DFT results

crystal & symmetry & system & measured & method & remark & result \\
\hline
PdCu$_{2}$Zn$_{2}$ intermetallic & No. 166 & - & - & DFT-LDA & - & D(E) averaged from about 0.2 eV below to about 0.2 eV above E$_{F}$ 0.229 states/eV per atom \\
ordered Ta$_{2.5}$Nb$_{2.5}$Mn & No. 25 & Pmm2 ordering, 34% unlike pairs & - & OFR2 & - & D(E) averaged from about 0.4 eV below to about 0.4 eV above E$_{F}$ 1.036 states/eV per atom \\
AlBiO3 & C2/m & +2% biaxial strain in the (001) plane, other dimensions held & - & DFT (r2SCAN) & - & median optical transition energy E$_{med}$ 6.927 eV; elastic strain energy 7.320 meV/atom; average in-plane stress (tensile positive) 5.008 GPa \\
D022 NbAl3 & I4/mmm & - & - & LAK & - & cell volume per atom 16.1 A^3/atom \\
CsLiTeBr4Cl2 & C2 & at 4 GPa & - & DFT (PBEsol) & - & electron effective mass m* 0.82 m_0 \\
carbon disulphide & No. 136 & - & CS2 (Cmce): highest zone-centre phonon 1530 cm⁻¹ (ATR infrared) & rVV10 & without LO-TO splitting & highest phonon wavenumber at q = 0 (without LO–TO splitting) 1483 1/cm \\
Mn2CoSi & I4/mmm & - & - & DFT (r2SCAN) & doubtful & cell volume per atom 11.4 A^3/atom \\
D019 MoCo$_{3}$ & No. 194 & -3% axial strain along [1-100] at fixed cross-section & - & DFT (r2SCAN) & - & D(E) averaged from about 0.2 eV below to about 0.2 eV above E$_{F}$ 0.649 states/eV per atom; DOS spin polarization near E$_{F}$ 18.67 %; largest on-site spin moment 0.725 Bohr magnetons \\